[DFT-r2SCAN] Ir2Sn3 (C2/c): unscreened Drude plasma energy = 2.72 eV, lowest principal unscreened plasma frequency = 2.45 eV, lowest plasmon frequency = 16.06 eV, solar-weighted absorptance of an optically thick sample = 52 %, luminous transmittance T_lum for a 10 nm thin film = 25 %, hyperbolic window width = 0.00 eV
[DFT-r2SCAN] Ag2Zn4Ga (C2/m): optical absorption per unit volume of a small spherical particle in water between 400 and 700 nm = 9.7 μm²/μm³, optical absorption per unit volume of a small spherical particle in water between 700 and 1350 nm = 3.4 μm²/μm³
[r2SCAN+rVV10] C38H30S2 (P-1): formation energy relative to the convex hull = 147 meV per atom, cohesive energy = 5.26 eV atom⁻¹, mass density = 1.38 g/cc
[DFT-r2SCAN] GdPd3As2 (C2/m): volume per atom = 17.9 Å³/atom
[r2SCAN+rVV10] Li2SeBr6 (P-31m): electron effective mass for density of states calculations = 6.0 m0, effective conduction band density of states (300 K) = 3.7e+20 cm⁻³, energy distance from the lowest conduction band to the next = 0.00 eV, hole effective mass = 2.3 m0, hole DOS effective mass = 8.4 m0, N_v at 300 K = 6.1e+20 cm⁻³
[DFT-r2SCAN] TaAlB (Cmcm): resistivity × MFP, worst axis = 37.7 ×10⁻¹⁶ Ω m²
[DFT-r2SCAN] LiAcNpO5 (C2/c): electron effective mass for density of states calculations = 13 m0, effective conduction band density of states (300 K) = 1.1e+21 cm⁻³, energy of the next same-spin conduction band above the lowest conduction band = 0.03 eV, hole DOS effective mass = 37 m0, N_v at 300 K = 5.6e+21 cm⁻³, energy offset ΔE to the next same-spin valence band = 0.50 eV
[DFT-r2SCAN] ScRhSi2 (Pnma): Fermi-level DOS projected onto Sc 3d orbitals (per eV per Sc atom) = 0.28, Fermi-level DOS projected onto Rh 4d orbitals (per eV per Rh atom) = 0.12, Fermi-level DOS projected onto Si 3p orbitals (per eV per Si atom) = 0.086
[DFT-r2SCAN] La3GdN4 (P1): Curie–Weiss temperature = 6.8 K
[r2SCAN shifted to the HSE06 gap] Rb3RuO3 (Cmcm): refractive index extrapolated to infinite wavelength = 1.84, electronic part of the relative permittivity (ε_el) = 3.39, 589 nm refractive index = 1.92, Δn(λ → ∞) = 0.088, birefringence at a wavelength of 589 nm = 0.124, optical absorption edge at 1 μm⁻¹ (direct transitions only) = 2.51 eV
[DFT-r2SCAN] BaRhGe2 (Cmcm) (remark: metallic, and in good metals electrons carry most of the heat): bulk-to-shear modulus ratio = 2.48, speed of longitudinal sound waves = 4.13 km s⁻¹, shear wave velocity = 2.11 km s⁻¹, average speed of sound = 2.37 km s⁻¹, Θ_D = 249 K, κ_min = 0.58 W/(m·K)
[r2SCAN+rVV10] C6H6Cl2HgN2O (P-1): volume per atom = 11.9 Å³/atom; vs measured: volume = 12.35 Å³/atom (173 K, diffraction)